DFT results

Crystal; Space group; System; experiment; Functional; Remark; Result
intermetallic VMo; Pm-3m, cubic; -; -; DFT (r2SCAN); -; "average DOS within approximately ±0.2 eV of the Fermi level 0.687 states/eV per atom; average electron speed at the Fermi level 6.594 10⁵ m/s; GH 62.45 GPa; Young's modulus (Voigt–Reuss–Hill average) 172.3 GPa; elastic stiffness constant C11 395.7 GPa; elastic stiffness constant C12 160.2 GPa"
intermetallic CuAl4; R-3m, rhombohedral; -; -; DFT (PBEsol); -; average DOS within approximately ±0.2 eV of the Fermi level 0.383 states/eV per atom
SnVTe4 (tin vanadium telluride); P-6m2, hexagonal; -; -; r²SCAN+rVV10; -; "average DOS within approximately ±0.2 eV of the Fermi level 0.413 states/eV per atom; spin polarization P close to the Fermi level 15.29 %; largest local spin magnetic moment μ_spin 1.362 μ_B"
Zr2InN; P63/mmc; +1.5% uniaxial strain along [0001], other dimensions held; -; BEEF-vdW; -; "average DOS within approximately ±0.2 eV of the Fermi level 0.425 states/eV per atom; strain energy Es 2.416 meV atom⁻¹; stress along the uniaxial loading direction (positive for tension) 3.079 GPa"
LaZnAl2Si (lanthanum zinc aluminum silicide); I4mm, tetragonal; -; -; r²SCAN+SOC; -; average DOS within approximately ±0.2 eV of the Fermi level 0.470 states/eV per atom
intermetallic Ag2Ni3Zn; P4/mmm, tetragonal; -; -; HISS+SOC; doubtful: it relaxed to a cell whose proportions differ from the given one's by over 8%; average DOS within approximately ±0.2 eV of the Fermi level 0.241 states/eV per atom
intermetallic TaAu5; C2/m, monoclinic; at 3 gigapascals; -; DFT (r2SCAN); -; average DOS within approximately ±0.2 eV of the Fermi level 0.413 states/eV per atom
intermetallic ScHfNi; P4/nmm, tetragonal; -; -; r²SCAN-L; -; average DOS within approximately ±0.2 eV of the Fermi level 0.932 states/eV per atom
CdGe3C2; P3m1, trigonal; at 5 gigapascals; -; HISS; -; average DOS within approximately ±0.2 eV of the Fermi level 0.198 states/eV per atom
Mn3ZnC; Pm-3m; +2.4% biaxial strain in the (110) plane; unstrained Mn3ZnC (Pm-3m): ordered moment 1.3 μB (powder, for Mn, 295 K, neutron diffraction); BLYP; -; "average DOS within approximately ±0.2 eV of the Fermi level 0.724 states/eV per atom; spin polarization P close to the Fermi level -44.28 %; largest local spin magnetic moment μ_spin 2.606 μ_B"
BaAgO2 (barium silver oxide); P4/mmm, tetragonal; -; -; PBEsol+D3(BJ); -; "average DOS within approximately ±0.2 eV of the Fermi level 0.174 states/eV per atom; average electron speed at the Fermi level 7.595 10⁵ m/s"
intermetallic CrNi5; Cmmm, orthorhombic; keeping the WNi5 lattice; -; vdW-DF-C09; -; "average DOS within approximately ±0.2 eV of the Fermi level 1.679 states/eV per atom; spin polarization P close to the Fermi level 39.73 %; largest local spin magnetic moment μ_spin 1.764 μ_B"
Hf2CrN3 (hafnium chromium nitride); Immm, orthorhombic; (001) plane strained biaxially by +0.75%; -; hybrid DFT (HSE06); -; "average DOS within approximately ±0.2 eV of the Fermi level 0.174 states/eV per atom; spin polarization P close to the Fermi level -11.79 %; largest local spin magnetic moment μ_spin 2.944 μ_B; strain energy Es 2.139 meV atom⁻¹; mean in-plane stress (negative in compression) 3.948 GPa"
Zr4SnC2Se; P-6m2, hexagonal; -; -; TPSS; -; average DOS within approximately ±0.2 eV of the Fermi level 0.366 states/eV per atom
V3S2; I4/mmm; at 6 GPa; -; vdW-DF-cx; -; average DOS within approximately ±0.2 eV of the Fermi level 0.648 states/eV per atom
Hf2CSb; P63/mmc, hexagonal; -; -; hybrid DFT (HSE06); -; average DOS within approximately ±0.2 eV of the Fermi level 0.377 states/eV per atom
hcp cobalt; P63/mmc, hexagonal; -1% [1-100] uniaxial strain; unstrained Co (P63/mmc): ordered moment 1.71 μB (powder, for Co); DFT (PBEsol); -; "average DOS within approximately ±0.2 eV of the Fermi level 0.847 states/eV per atom; spin polarization P close to the Fermi level -61.96 %; largest local spin magnetic moment μ_spin 1.625 μ_B; strain energy Es 1.081 meV atom⁻¹; stress along the uniaxial loading direction (positive for tension) -3.177 GPa"
HgGaSSe; R3m; -; -; rVV10; -; average DOS within approximately ±0.2 eV of the Fermi level 0.626 states/eV per atom
1T-NbTe2; P-3m1; +0.75% uniaxial strain along [11-20]; -; r²SCAN+rVV10; -; "average DOS within approximately ±0.2 eV of the Fermi level 0.636 states/eV per atom; average electron speed at the Fermi level 4.492 10⁵ m/s; strain energy Es 0.476 meV atom⁻¹; stress along the uniaxial loading direction (positive for tension) 0.723 GPa"
intermetallic SrCuSn; P63/mmc, hexagonal; keeping the SrCuGe lattice; -; r²SCAN+D3(BJ)-ATM; -; average DOS within approximately ±0.2 eV of the Fermi level 0.604 states/eV per atom
intermetallic Mg2Ga; P-62m, hexagonal; -; -; DFT (r2SCAN); -; average DOS within approximately ±0.2 eV of the Fermi level 0.269 states/eV per atom
intermetallic V5Pd; Cmmm, orthorhombic; -1.5% [001] uniaxial strain; -; DFT (PBEsol); -; "average DOS within approximately ±0.2 eV of the Fermi level 0.873 states/eV per atom; strain energy Es 1.793 meV atom⁻¹; stress along the uniaxial loading direction (positive for tension) -3.284 GPa"
Ti2Ru6B (titanium ruthenium boride); Fm-3m, cubic; -; -; SCAN+rVV10; -; average DOS within approximately ±0.2 eV of the Fermi level 1.123 states/eV per atom
intermetallic LaYPdGa; Amm2, orthorhombic; -; -; hybrid DFT (HSE06); -; "average DOS within approximately ±0.2 eV of the Fermi level 0.604 states/eV per atom; average electron speed at the Fermi level 3.477 10⁵ m/s"
Zn2Si (zinc silicide); Fm-3m, cubic; (001) plane strained biaxially by +1%; -; hybrid DFT (HSE06); -; "average DOS within approximately ±0.2 eV of the Fermi level 0.168 states/eV per atom; average electron speed at the Fermi level 10.39 10⁵ m/s; strain energy Es 1.478 meV atom⁻¹; mean in-plane stress (negative in compression) 1.157 GPa"
NbBrCl; P3m1, trigonal; -; -; mTASK; -; "average DOS within approximately ±0.2 eV of the Fermi level 0.407 states/eV per atom; average electron speed at the Fermi level 5.887 10⁵ m/s"
intermetallic Sc3TiCu4; P4/mmm, tetragonal; -; -; DFT (r2SCAN); -; "average DOS within approximately ±0.2 eV of the Fermi level 0.706 states/eV per atom; spin polarization P close to the Fermi level 10.60 %; largest local spin magnetic moment μ_spin 0.727 μ_B"
Hf2C (hafnium carbide); P42/mnm, tetragonal; -; -; DFT (PBEsol); -; "average DOS within approximately ±0.2 eV of the Fermi level 0.585 states/eV per atom; polarization-averaged intraband plasma energy 4.086 eV; in-plane Drude plasma frequency 3.773 eV; ωp ∥ c 4.650 eV; orientation-averaged ρλ product 13.03 10⁻¹⁶ Ω m²; ρλ figure of merit for basal-plane transport 14.91 10⁻¹⁶ Ω m²"
Fe3Co4Ge (iron cobalt germanide); P4/mmm, tetragonal; at 8 gigapascals; -; hybrid DFT (HSE06); -; "average DOS within approximately ±0.2 eV of the Fermi level 0.128 states/eV per atom; spin polarization P close to the Fermi level 98.64 %; largest local spin magnetic moment μ_spin 3.318 μ_B"
Ag4SnSb (silver tin antimonide); P4/mmm, tetragonal; -; -; AM05; doubtful; average DOS within approximately ±0.2 eV of the Fermi level 0.316 states/eV per atom
BaPdBiO6; P312; -; -; r²SCAN+rVV10; -; average DOS within approximately ±0.2 eV of the Fermi level 0.959 states/eV per atom
SrMg2Si2 (strontium magnesium silicide); I4/mmm, tetragonal; keeping the BaMg2Si2 lattice; -; WC; -; average DOS within approximately ±0.2 eV of the Fermi level 0.276 states/eV per atom